Simulation summary

HSE06 run on In5PAs3Sb (space group Imm2), (010) surface, 8.7 Å film finished: ionization energy = 5.1 eV
MACE-MPA-0 (machine-learned potential) run on ordered Sr0.8Ca0.2Te (space group I4/mmm) finished: minimum optical phonon frequency ω_min at the Γ point (imaginary modes negative) = 33.23 cm⁻¹
PBEsol run on Ga5 Ir1 Zr1 (space group P4/mmm), Ta atom occupying a Zr lattice site, 1 out of 4 finished: density of states N(E) averaged over approximately E_F ± 0.4 eV = 0.404 states/eV per atom
rMS-RPBEl run on NiBiO4 (space group I41md) (remark: doubtful: it includes the strain energy of another functional's geometry) finished: formation energy = -0.6 eV per atom
SOGGA11 run on BaAlGaO4 (space group P63) (remark: doubtful: the cell and its end members may not have kept one structure) finished: alloy formation enthalpy from the P6322 parent compounds BaAl2O4 and BaGa2O4 = 2.752 meV per atom
LDA run on Al1 N2 Zr4 (space group Cmcm), Cl atom occupying a N lattice site, 1 out of 8 finished: density of states N(E) averaged over approximately E_F ± 0.4 eV = 0.458 states/eV per atom
PBEsol run on Cr2 W1 (space group Fd-3m), Ni atom occupying a Cr lattice site, 1 out of 16 finished: substitution energy E_sub = -0.2 eV
r2SCAN run on AuAlSe2 (space group C2/m) finished: Hill shear modulus = 22.77 GPa, Hill-averaged Young's modulus = 61.58 GPa, isotropic Poisson ratio (VRH) = 0.352, longitudinal wave speed c_L in a polycrystal = 3.794 km/s, transverse wave speed c_T in a polycrystalline solid = 1.814 km/s, Debye temperature (elastic) = 213.9 K
r²SCAN+D3(BJ)-ATM run on Al2 Ga3 In1 N6 (space group C222), neutral In-on-Ga antisite defect (site 2 of 2), pure-element reservoirs, 24-atom supercell finished: formation enthalpy = 1.5 eV
HSE06+D3 run on CuC4NH3I (space group P-1), 2D slab, number of layers: 1 finished: calculated E_g (direct) = 1.781 eV; vs measured: bulk CuC4NH3I (P-1): band gap = 2.28 eV (powder, diffuse reflectance)
r²SCAN+rVV10 run on Tl3TiOF5 (space group P1), Zr substituting for Ti, 1 in 4 (remark: doubtful: it includes the strain energy of another functional's geometry) finished: substitution energy E_sub = -0.8 eV
HSE06 run on As2 Zn1(001) slab (space group P2_1/c), film 7.8 angstroms in thickness finished: electron affinity (EA) = 3.7 eV
PBEsol run on Al3 B2 Fe5 (space group P4/mbm), neutral Al vacancy (15-fold site), pure-element reservoirs, 40-atom supercell finished: formation enthalpy = 3.5 eV
rev-vdW-DF2 run on ordered Ba0.25Ca0.75Se(110) slab (space group P4/mmm), film 9.2 angstroms in thickness (remark: doubtful: it includes the strain energy of another functional's geometry) finished: specific surface energy = 0.4 J/m2
PBEsol run on Ba2LaAg6 (space group P6/mmm), (10-10) surface, 14.4 Å film finished: density of states N(E) averaged over approximately E_F ± 0.2 eV = 0.648 states/eV per atom
HSE06 run on Ni3 Ru1 Si4 (space group R3), neutral Si vacancy (next to 6 Ni, 1 Ru and 6 Si), pure-element reservoirs, 32-atom supercell (remark: doubtful: it includes the strain energy of another functional's geometry) finished: formation enthalpy = 0.4 eV
r2SCAN run on Ag1 Br3 Mn1 (space group C2/m) finished: hole effective mass (harmonic mean over directions) = 1.208 mₑ, largest local magnetic moment (spin contribution) = 4.616 Bohr magnetons
HSE06 run on Ba4 O12 Ta3 Zr1 (space group R-3m) finished: density of states N(E) averaged over approximately E_F ± 0.4 eV = 0.153 states/eV per atom
HSE06+D3 run on Al1 As1 S1 Si1 (space group P3m1), 2D slab, N = 3 layers finished: calculated band gap E_g = 1.0 eV
PET-OMat-S (machine-learned potential) run on Hf1 Ir2 Mg1 (space group Fm-3m) finished: formation energy = -0.8 eV per atom
optB88-vdW run on ordered Mg0.5Zn0.5Hf0.5Zr0.5 (space group P4mm), Ta atom occupying a Hf lattice site, 1 out of 8 (remark: doubtful: it includes the strain energy of another functional's geometry) finished: substitution energy E_sub = 0.6 eV
rev-vdW-DF2 run on Au2 Nb1 (space group P6/mmm) (remark: doubtful: it includes the strain energy of another functional's geometry) finished: formation energy = -0.2 eV per atom
HSE06 run on Li1 O4 P1 Zn1(100) slab (space group I-4), film 9.5 angstroms in thickness finished: calculated E_g (direct) = 5.838 eV
PBEsol+DMFT run on Co2 La1 P2(100) slab (space group P4/nmm), film 6.0 angstroms in thickness finished: largest lasting magnetic moment of any d shell in the paramagnetic regime = 0.554 Bohr magnetons, instantaneous d-shell moment (maximum over sites) = 1.516 Bohr magnetons, m*/m_band = 1.532
r2SCAN run on CsNa2H3 (space group Immm), neutral Cs vacancy, 30-atom cell finished: mean outward relaxation of the nearest neighbours around the defect = 0.174 Å, maximum atomic displacement in the host lattice = 0.229 Å
HSE06 run on Cu3 Ga2 Pd4, (10-10) slab, ≈7-Å-thick layer with the outermost Cu substituted by Ag, indices in the ordered crystal's lattice basis finished: electron work function = 4.3 eV
PBEsol run on MgRh3In2 (space group P-3m1), (10-10) surface, 15.5 Å film finished: density of states N(E) averaged over approximately E_F ± 0.2 eV = 0.406 states/eV per atom
r2SCAN run on SrSn5 (space group Immm), (010) surface, 6.9 Å film finished: average nearest-neighbour interatomic distance = 3.024 Å, extent of the slab's atomic coordinates along the surface normal = 6.564 Å, shortest nearest-neighbor distance = 2.914 Å
LDA run on Cd1 Hg2 Te3(110) slab (space group F222), film 4.5 angstroms in thickness (remark: doubtful: it includes the strain energy of another functional's geometry) finished: specific surface energy = 0.4 J/m2
r2SCAN run on Ti2ZnN MAX phase(10-10) slab, film 10.3 angstroms in thickness finished: average nearest-neighbour interatomic distance = 2.186 Å, extent of the slab's atomic coordinates along the surface normal = 8.836 Å, shortest nearest-neighbor distance = 2.026 Å
PET-OMAD-S (machine-learned potential) run on Ti4As3 (space group I-43d), Zn substituting for As, 1 in 12 finished: substitution energy E_sub = 1.7 eV
WC run on Al9 Co2 Sr1 (space group P6/mmm) finished: density of states N(E) averaged over approximately E_F ± 0.4 eV = 0.210 states/eV per atom